TaTiSi4 in F222, orthorhombic
functional: HSE06
cell volume per atom: 14 Å^3/atom

NiAs-type ScTe in P63/mmc
functional: PBEsol
cell volume per atom: 25 Å^3/atom

ZnAl2SeTe3 in P1, triclinic, uniaxial strain ε = -2.25% along [001]
functional: r2SCAN
cell volume per atom: 29 Å^3/atom

zircon-type ScVO4 in I41/amd, at 8 GPa
functional: HISS
cell volume per atom: 11 Å^3/atom
experiment: ScVO4 (I41/amd) at ambient pressure: volume 11.79 Å³/atom (296 K, diffraction)

ordered PbSe0.8Te0.2 in R3m, rhombohedral
functional: r²SCANh+SOC
cell volume per atom: 40 Å^3/atom

nickel germanide in P4/nmm, tetragonal
functional: PBEsol
cell volume per atom: 13 Å^3/atom
experiment: NiGe (Pnma): volume 13.40 Å³/atom (diffraction)

Zn4Si in Cmmm, orthorhombic
functional: r²SCAN+SOC
cell volume per atom: 16 Å^3/atom

V3Mo5 in Im-3m, cubic
functional: PET-OMat-S (machine-learned potential)
cell volume per atom: 15 Å^3/atom